{"formula": "monoclinic Ca2TaN3", "sg": "C2/m", "xc": "SevenNet-0 (machine-learned potential)", "remark": "without LO-TO splitting", "highest zone-center phonon frequency [cm-1]": 587}
{"formula": "rhombohedral Hg3ZnSTe3", "sg": "R3m", "xc": "PBEsol", "remark": "without LO-TO splitting", "highest zone-center phonon frequency [cm-1]": 247}
{"formula": "rhombohedral Ba4AgAu2Bi", "sg": "R-3m", "xc": "PET-OMat-S (machine-learned potential)", "remark": "without LO-TO splitting", "highest zone-center phonon frequency [cm-1]": 86}
{"formula": "orthorhombic cadmium iron oxide", "sg": "Imma", "xc": "PBEsol", "remark": "without LO-TO splitting", "highest zone-center phonon frequency [cm-1]": 573, "observed": "CdFe2O4 (Fd-3m): highest zone-centre phonon 644 cm⁻¹ (powder, Raman)"}
{"formula": "RePt3", "sg": "P63/mmc", "xc": "PBEsol", "remark": "without LO-TO splitting", "highest zone-center phonon frequency [cm-1]": 187}
{"formula": "rhombohedral BaTl2Se2O8", "sg": "R-3m", "xc": "PBEsol", "remark": "without LO-TO splitting", "highest zone-center phonon frequency [cm-1]": 830}
{"formula": "tetragonal MgSc2Fe", "sg": "P4/mmm", "case": "-2% (001) biaxial strain", "xc": "SevenNet-0 (machine-learned potential)", "remark": "without LO-TO splitting", "highest zone-center phonon frequency [cm-1]": 187}
{"formula": "tetragonal Mn2Au3", "sg": "I4/mmm", "xc": "PBEsol", "remark": "without LO-TO splitting", "highest zone-center phonon frequency [cm-1]": 206}
{"formula": "rhombohedral Ga5N2As2Sb", "sg": "R3m", "xc": "PET-OMAD-S (machine-learned potential)", "remark": "without LO-TO splitting", "highest zone-center phonon frequency [cm-1]": 591}
{"formula": "tetragonal CsNa2NbO4", "sg": "I-42m", "xc": "PBEsol", "remark": "without LO-TO splitting", "highest zone-center phonon frequency [cm-1]": 799}
{"formula": "cubic barium silicide", "case": "-1.5% (001) biaxial strain", "xc": "SevenNet-0 (machine-learned potential)", "remark": "without LO-TO splitting", "highest zone-center phonon frequency [cm-1]": 265, "observed": "BaSi2 (orthorhombic, Pnma): highest zone-centre phonon 486 cm⁻¹ (film, Raman microscopy)"}
{"formula": "orthorhombic ZrPd7Pt", "sg": "Imm2", "xc": "PET-OMat-S (machine-learned potential)", "remark": "without LO-TO splitting", "highest zone-center phonon frequency [cm-1]": 192}
{"formula": "tetragonal Nb2Ge", "sg": "I4/mcm", "xc": "PBEsol", "remark": "without LO-TO splitting", "highest zone-center phonon frequency [cm-1]": 305}
{"formula": "monoclinic Sc2ZrTaN4", "sg": "P2/m", "xc": "PET-OMat-S (machine-learned potential)", "remark": "without LO-TO splitting", "highest zone-center phonon frequency [cm-1]": 564}
{"formula": "VCuSn2", "sg": "P4/mmm", "xc": "PET-OMat-S (machine-learned potential)", "remark": "not the ground state; without LO-TO splitting", "highest zone-center phonon frequency [cm-1]": 214}
{"formula": "trigonal AlGeSb", "sg": "P-3m1", "xc": "PET-MAD-S 1.6 (machine-learned potential)", "remark": "without LO-TO splitting", "highest zone-center phonon frequency [cm-1]": 407}
{"formula": "orthorhombic Ti3InO", "sg": "Cmcm", "xc": "MACE-MPA-0 (machine-learned potential)", "remark": "without LO-TO splitting", "highest zone-center phonon frequency [cm-1]": 448}
{"formula": "tetragonal SrCu2Ga2", "sg": "P4/nmm", "xc": "HSE06", "remark": "without LO-TO splitting", "highest zone-center phonon frequency [cm-1]": 198}
{"formula": "cubic HfMnIrSn", "sg": "F-43m", "xc": "MACE-MPA-0 (machine-learned potential)", "remark": "without LO-TO splitting", "highest zone-center phonon frequency [cm-1]": 180}
{"formula": "tetragonal La4In2O", "sg": "I4/mmm", "xc": "PBEsol", "remark": "without LO-TO splitting", "highest zone-center phonon frequency [cm-1]": 343}
{"formula": "hexagonal Sn6PdSe2", "sg": "P-62m", "xc": "PET-OMat-S (machine-learned potential)", "remark": "without LO-TO splitting", "highest zone-center phonon frequency [cm-1]": 147}
{"formula": "tetragonal Ir5GaAl4", "sg": "P4/mmm", "xc": "PBEsol", "remark": "without LO-TO splitting", "highest zone-center phonon frequency [cm-1]": 428}
{"formula": "triclinic C5H3ClN2O2", "sg": "P1", "case": "at 2 GPa", "xc": "r2SCAN+D3(BJ)", "remark": "without LO-TO splitting", "highest zone-center phonon frequency [cm-1]": 3236}
{"formula": "rhombohedral butter of arsenic", "sg": "R-3", "case": "at 4 GPa", "xc": "PET-MAD-S 1.6+D3(BJ) (machine-learned potential)", "remark": "without LO-TO splitting", "highest zone-center phonon frequency [cm-1]": 387}